Computed values

Within DFT (PBEsol), Zn2MgO3 (space group I-4m2) (under biaxial strain of -0.75% in the (110) plane) is found to have a computed band gap of 1.4 eV. As measured, Zn2MgO3 (alloy, P63mc) has a band gap of 3.99 eV (film, optical transmission).
Within DFT (PBEsol), CdP2O6 (space group P-31m) is found to have a hole mass (harmonic mean over directions) of 1.361 m_e, a shear modulus (Hill average) of 88.22 GPa, a Young's modulus (Hill average) of 227.3 GPa, an elastic constant C11 of 437.9 GPa and an elastic constant C12 of 152.5 GPa.
GeSi5C6 (space group P31m) was studied in r2SCAN meta-GGA (remark: without LO-TO splitting), where its top optical phonon equals 853 cm⁻¹.
Within r2SCAN meta-GGA, post-aragonite SrCO3 is found to have a volume of 12 Å³ per atom. As measured, SrCO3 (Pnma) has a volume of 12.84 Å³/atom (diffraction).
ordered CdS0.75Se0.25 (space group I4/mmm) was studied in vdW-DF-C09, where its energy of formation equals -0.7 eV per atom.
Within r²SCAN+rVV10, GaW2P (space group P4mm) is found to have a volume of 14 Å³ per atom.
CoPSe (space group P2_13) was studied in LDA+U, where its birefringence (extraordinary less ordinary index) equals 0.000.
Au3Cr (space group Pm-3m) was studied in optB88-vdW+SOC, where its computed band gap equals 0.0 eV.
MgGeO3 (space group P2_1/m) (under biaxial strain of +1.2% in the (001) plane) was studied in HISS, where its computed smallest direct gap equals 6.347 eV. In experiments on unstrained MgGeO3 (Pbca), the optical gap is 5.68 eV (polycrystal, 295 K, diffuse reflectance).
Within DFT (PBEsol), vacancy-ordered double perovskite SnRb2Br6 (space group Fm-3m) (under biaxial strain of +0.75% in the (001) plane) (remark: without LO-TO splitting) is found to have a top optical phonon of 212 cm⁻¹.
Pd2MnO6 (space group P-31m) was studied in r²SCAN+rVV10, where its net moment equals 0.3 μB per atom.
Within DFT (PBEsol), MoNb2HfO6 (space group R3) (keeping the HfV2MoO6 lattice) (remark: doubtful: the cells may be in different spin or electronic states, so their differences needn't come from the stated change; without LO-TO splitting) is found to have a top optical phonon of 697 cm⁻¹.
AlZnCa (space group F-43m) was studied in HSE12, where its computed band gap equals 0.0 eV.
Within r²SCAN-L, LiMgPdSn-type CoFeVSi is found to have a density of states within about 0.2 eV of the Fermi level of 0.391 states/eV per atom, a mean Fermi velocity of 2.002 10⁵ m/s, a spin polarisation near the Fermi level of 89.71 % and a largest spin moment on one atom of 1.109 μB.
Within DFT (PBEsol), La2ScGa2 (space group Immm) is found to have a density of states within about 0.2 eV of the Fermi level of 0.922 states/eV per atom, a shear modulus (Hill average) of 22.66 GPa, a Young's modulus (Hill average) of 59.74 GPa, a Drude plasma energy (mean over directions) of 3.225 eV, a resistivity times mean free path, ρλ (mean over directions) of 18.23 10⁻¹⁶ Ω m² and a Poisson's ratio (Hill average) of 0.318.
AlInCu2Ni2Ti2 (space group P-4m2) was studied in PET-OMat-S (machine-learned potential), where its volume equals 14 Å³ per atom.
PbZr3 (space group P6_3/mmc) was studied in r2SCAN meta-GGA, where its computed band gap equals 0.0 eV. In experiments on PbZr3 (A15, Pm-3n), the band gap is 0 eV (a metal, no gap).
Within DFT (PBEsol), rock-salt HfN (space group Fm-3m) (+1% biaxial strain in the (111) plane) is found to have a resistivity times mean free path, ρλ (in the basal plane) of 6.553 10⁻¹⁶ Ω m², a resistivity times mean free path, ρλ (along c) of 6.798 10⁻¹⁶ Ω m², an energy relative to the unstrained cell of 3.436 meV/atom and a mean in-plane stress, positive in tension of 4.723 GPa.
Within r2SCAN meta-GGA, polar orthorhombic ZrO2 is found to have a density of 5.986 g/cm³, a mean distance to the nearest neighbour of 2.068 Å, a lattice constant a of 5.287 Å, a lattice constant b of 5.073 Å, a lattice constant c of 5.098 Å and a mean distance from Zr to its 7 nearest neighbours of 2.166 Å. In experiments on it, a = 5.26, b = 5.068, c = 5.077 Å (diffraction, on the paper's own axes). In experiments on ZrO2 (phase not stated), the density is 5.8 g/cm³ (engineering ceramic).
TaZrB4 (space group Immm) was studied in LDA (VWN), where its density of states within about 0.2 eV of the Fermi level equals 0.237 states/eV per atom.
GaNaO2 (space group R3m) was studied in DFT (PBEsol), where its computed smallest direct gap equals 3.158 eV.
Within DFT (PBEsol), GaAcSrO4 (space group I4mm) (remark: without LO-TO splitting) is found to have a top optical phonon of 614 cm⁻¹.
Al3CuNi2 (space group Cmmm) (pressurized to 5 GPa) was studied in r²SCAN+rVV10, where its density of states within about 0.2 eV of the Fermi level equals 0.250 states/eV per atom.
In2K3Br5 (space group I4/mmm) was studied in BLYP, where its elastic Debye temperature equals 154.8 K.